Calculated properties

Calculations on CaMg2Bi2 (space group P-3m1) (+1.5% strain applied along the [0001] axis) with r2SCAN+D3(BJ) (remark: doubtful) yield an electron effective mass of 0.29 m_e.
Calculations on NaLaZr2O6 (space group P4/mmm) with PBE+U (remark: doubtful) yield an electron effective mass of 0.63 m_e.
Calculations on Sn3GeO4 (space group C2/m) (+3% strain applied along the [001] axis) with DFT (PBEsol) (remark: doubtful: the gap is so narrow that the bands may be inverted) yield an electron effective mass of 0.30 m_e.
Calculations on α-Hg2MoO4 with r2SCAN+rVV10 yield an electron effective mass of 0.60 m_e.
Calculations on NaLiS2 (space group P63/mmc) (+3% biaxial strain in (0001), no Poisson relaxation) with DFT (PBEsol) yield an electron effective mass of 0.39 m_e.
With AM05, we obtain for SrTiO3 (space group Pm-3m) (lattice fixed to that of SrSnO3) an electron effective mass of 0.61 m_e. Experiment gives SrTiO3 (Pm-3m) an electron mass of 1.5 mₑ (a cyclotron mass, at a low temperature, by quantum oscillations, on electron-doped single crystals).
Calculations on SnGeS3Se (space group P1) ((001) biaxial strain, ε = +1.5%) with rSCAN yield an electron effective mass of 0.39 m_e.
Calculations on MgZnO2 (space group Pm) ((010) biaxial strain, ε = +1%) with DFT (PBE) yield an electron effective mass of 0.25 m_e.
Calculations on HfSn3O8 (space group R-3m) with DFT (PBE) yield an electron effective mass of 0.22 m_e.
Calculations on Ga6AlP3As4 (space group R3m) (+2% biaxial strain in (0001), no Poisson relaxation) with DFT (PBEsol) yield an electron effective mass of 0.07 m_e.
With DFT (r2SCAN), we obtain for HfZrO4 (space group Pc) (-2.4% biaxial strain in (001), no Poisson relaxation) (remark: doubtful) an electron effective mass of 1.72 m_e.
With DFT (PBEsol), we obtain for GaAl5P3As3 (space group P3m1) ((0001) biaxial strain, ε = +1%) an electron effective mass of 0.34 m_e.